{"compound": "(100)-oriented FeHgO surface", "space_group": "C2/m", "system": "t_film = 4.3 Å", "method": "PBEsol+SOC", "net magnetic moment [μB per atom]": 1.00}
{"compound": "(010)-oriented Gd2B3C2 surface", "space_group": "Cmmm", "system": "t_film = 6.8 Å", "method": "r2SCAN+SOC", "net magnetic moment [μB per atom]": 2.05}
{"compound": "TaFePt2", "space_group": "I4/mmm", "system": "(100) surface, 7.7 Å film", "method": "HISS", "net magnetic moment [μB per atom]": 0.82}
{"compound": "Fe3Ge", "space_group": "Fm-3m", "experiment": "saturation moment per atom = 1.323 μB (saturation magnetisation)", "method": "PBEsol", "net magnetic moment [μB per atom]": 1.28}
{"compound": "(110)-oriented CrTiZrN3 surface", "space_group": "I4mm", "system": "t_film = 8.7 Å", "method": "PBEsol", "net magnetic moment [μB per atom]": 0.44}
{"compound": "Co2Pt2Cu", "space_group": "Imm2", "system": "(010) surface, 3.6 Å film", "method": "HSE06", "net magnetic moment [μB per atom]": 1.02}
{"compound": "(10-11)-oriented Co2Ag surface", "space_group": "P-3m1", "system": "t_film = 8.9 Å", "method": "r2SCAN", "net magnetic moment [μB per atom]": 1.26}
{"compound": "Fe2PtAu", "system": "(110) film, ~8 Å thick, outermost Au replaced by Ag", "method": "LDA", "net magnetic moment [μB per atom]": 1.53}
{"compound": "(10-10)-oriented CrRh2 surface", "space_group": "P-62m", "system": "t_film = 12.2 Å", "method": "PBEsol", "net magnetic moment [μB per atom]": 0.24}
{"compound": "Ti2MnSe3S3", "space_group": "Cm", "method": "TASK", "net magnetic moment [μB per atom]": 0.34}
{"compound": "(110)-oriented Fe4Pt3Ni surface", "space_group": "P4/mmm", "system": "t_film = 3.8 Å", "method": "HSEsol", "remark": "doubtful: the cells may be in different spin or electronic states, so their differences needn't come from the stated change", "net magnetic moment [μB per atom]": 1.91}
{"compound": "Ba2LaRhO6", "space_group": "Fm-3m", "method": "r2SCAN+D3(BJ)", "net magnetic moment [μB per atom]": 0.20}
{"compound": "(110)-oriented Co5Ga4Ge surface", "space_group": "P4/mmm", "system": "t_film = 8.0 Å", "method": "PBEsol", "net magnetic moment [μB per atom]": 0.00}
{"compound": "UHg2", "space_group": "P6/mmm", "method": "rVV10", "net magnetic moment [μB per atom]": 1.09}
{"compound": "(110)-oriented SrMoF6 surface", "space_group": "I4/m", "system": "t_film = 4.3 Å", "method": "HSE06", "net magnetic moment [μB per atom]": 0.25}
{"compound": "WCrB2", "space_group": "I41md", "system": "(100) surface, 4.5 Å film", "method": "r2SCAN", "remark": "doubtful", "net magnetic moment [μB per atom]": 0.21}
{"compound": "(110)-oriented MoGeO4 surface", "space_group": "I4_1md", "system": "t_film = 6.8 Å", "method": "LDA", "net magnetic moment [μB per atom]": 0.00}
{"compound": "HfZr2Cr2N5", "space_group": "C2/m", "method": "HSE06", "net magnetic moment [μB per atom]": 0.53}
{"compound": "(110)-oriented Co5Si surface", "space_group": "P4/mmm", "system": "t_film = 3.6 Å", "method": "PBEsol", "net magnetic moment [μB per atom]": 1.12}
{"compound": "(110)-oriented TiMnPtAl surface", "space_group": "F-43m", "system": "t_film = 8.5 Å", "method": "HISS", "remark": "doubtful", "net magnetic moment [μB per atom]": 0.50}
{"compound": "TiVO4", "space_group": "Pmc2_1", "method": "HSE06", "net magnetic moment [μB per atom]": 0.17}
{"compound": "(10-10)-oriented IrNi surface", "space_group": "R-3m", "system": "t_film = 3.8 Å", "method": "r2SCAN+rVV10", "net magnetic moment [μB per atom]": 0.93}
{"compound": "(001)-oriented CuZrF6 surface", "space_group": "C2/m", "system": "t_film = 12.4 Å", "method": "mBEEF", "net magnetic moment [μB per atom]": 0.12}
{"compound": "(001)-oriented VOF surface", "space_group": "P4_12_12", "system": "t_film = 7.6 Å", "method": "r2SCAN", "net magnetic moment [μB per atom]": 0.67}
{"compound": "(110)-oriented Cs2RuCl6 surface", "space_group": "Fm-3m", "system": "t_film = 10.7 Å", "method": "AM05", "net magnetic moment [μB per atom]": 0.22}
{"compound": "Ti3VCo4", "space_group": "P4/mmm", "method": "r2SCAN", "remark": "doubtful: the run may have ended in a false, metastable or unconverged electronic or spin state", "net magnetic moment [μB per atom]": 0.40}
{"compound": "Fe2PdNi", "space_group": "I4/mmm", "method": "HSEsol", "net magnetic moment [μB per atom]": 1.83}
{"compound": "CaIr2B2", "system": "(010) film, about 9 Å thick, with Gd for the outermost Ca", "method": "r2SCAN", "net magnetic moment [μB per atom]": 0.71}
{"compound": "Ta4MoWO12", "space_group": "C2/m", "method": "r2SCAN", "remark": "doubtful", "net magnetic moment [μB per atom]": 0.22}
{"compound": "TiCo3", "space_group": "P63/mmc", "method": "LDA", "net magnetic moment [μB per atom]": 0.17}
{"compound": "U2OsAl3", "space_group": "P6_3/mmc", "method": "rVV10", "net magnetic moment [μB per atom]": 0.82}
{"compound": "CrCo2Ge", "space_group": "Fm-3m", "system": "(110) surface, 6.0 Å film", "method": "WC", "net magnetic moment [μB per atom]": 0.58}